DFT results

LiNd2AgSb4 (P-4m2) by PET-OMat-S (machine-learned potential) -> shear modulus (Hill average) 30.69 GPa, Young's modulus (Hill average) 77.92 GPa, elastic constant C11 102.6 GPa, elastic constant C12 47.27 GPa, elastic constant C13 38.42 GPa, elastic constant C33 67.93 GPa
cubic GaSb by LDA -> shear modulus (Hill average) 34.60 GPa, Young's modulus (Hill average) 86.09 GPa, elastic constant C11 88.81 GPa, elastic constant C12 39.66 GPa, elastic constant C44 43.52 GPa, Poisson's ratio (Hill average) 0.244 [experiment: shear modulus = 34 GPa (polycrystal, 298 K), Young's modulus = 76 GPa (sphalerite), C11 = 88.34 GPa (single crystal, 300 K), C12 = 40.4 GPa (ZnS type, single crystal, adiabatic), C44 = 43.22 GPa (single crystal, 300 K), Poisson's ratio = 0.3 (sphalerite)]
ordered Cd$_{0.5}$Zn$_{0.5}$Te (No. 115) by Stillinger-Weber (force field) -> shear modulus (Hill average) 19.91 GPa, Young's modulus (Hill average) 52.41 GPa, elastic constant C11 81.92 GPa, elastic constant C12 28.26 GPa, elastic constant C13 35.47 GPa, elastic constant C33 66.72 GPa
Cu3Au-type Pt$_3$Zn, on the lattice of Pt3Ag by PET-OMAD-S (machine-learned potential) -> shear modulus (Hill average) 55.17 GPa, Young's modulus (Hill average) 150.1 GPa, elastic constant C11 227.8 GPa, elastic constant C12 155.0 GPa, elastic constant C44 72.88 GPa, Poisson's ratio (Hill average) 0.360
simple cubic Ge (Pm-3m) by PET-MAD-S 1.6 (machine-learned potential) -> shear modulus (Hill average) 37.66 GPa, Young's modulus (Hill average) 96.10 GPa, elastic constant C11 164.0 GPa, elastic constant C12 25.18 GPa, elastic constant C44 24.39 GPa [experiment: Ge (Fd-3m): Young's modulus = 138 GPa; Ge (cubic, Fd-3m): shear modulus = 53.82 GPa (298 K)]
ordered HgSe$_{0.5}$Te$_{0.5}$ (No. 160) by Stillinger-Weber (force field) -> shear modulus (Hill average) 16.06 GPa, Young's modulus (Hill average) 43.19 GPa, elastic constant C11 69.67 GPa, elastic constant C12 35.92 GPa, elastic constant C13 33.33 GPa, elastic constant C33 72.71 GPa
Ga$_3$PAs$_2$ (No. 156) by LDA -> shear modulus (Hill average) 49.10 GPa, Young's modulus (Hill average) 121.9 GPa, elastic constant C11 152.0 GPa, elastic constant C12 45.87 GPa, elastic constant C13 36.95 GPa
Fe$_2$CoNi (No. 10) by MACE-MPA-0 (machine-learned potential) -> shear modulus (Hill average) 50.61 GPa, Young's modulus (Hill average) 137.2 GPa, Poisson's ratio (Hill average) 0.355, longitudinal speed of sound in a polycrystal 5.211 km/s, transverse speed of sound in a polycrystal 2.469 km/s, elastic Debye temperature 366.8 K
wurtzite InSb by PW91 (remark: doubtful) -> shear modulus (Hill average) 18.29 GPa, Young's modulus (Hill average) 47.11 GPa, elastic constant C11 63.01 GPa, elastic constant C12 28.52 GPa, elastic constant C13 18.94 GPa, elastic constant C33 75.01 GPa [experiment: InSb (F-43m): shear modulus = 22.1 GPa (isotropic average of measured elastic constants); InSb (zincblende, F-43m): Young's modulus = 61.9 GPa (isotropic polycrystal average)]
ordered Ta$_{0.2}$Nb$_{0.8}$N (No. 8) by PET-MAD-S 1.6 (machine-learned potential) -> shear modulus (Hill average) 205.5 GPa, Young's modulus (Hill average) 490.5 GPa, Poisson's ratio (Hill average) 0.194, longitudinal speed of sound in a polycrystal 7.553 km/s, transverse speed of sound in a polycrystal 4.656 km/s, elastic Debye temperature 689.6 K
wurtzite Si$_{0.5}$Ge$_{0.5}$ by Tersoff (force field) -> shear modulus (Hill average) 56.95 GPa, Young's modulus (Hill average) 140.1 GPa, energy relative to the P-3m1 structure 1.15 meV/atom, Poisson's ratio (Hill average) 0.230, Vickers hardness (empirical estimate) 8.599 GPa, longitudinal speed of sound in a polycrystal 6.425 km/s
ordered AlP$_{0.8}$As$_{0.2}$ (No. 44) by PET-OMat-S+D3(BJ) (machine-learned potential) -> shear modulus (Hill average) 44.83 GPa, Young's modulus (Hill average) 114.3 GPa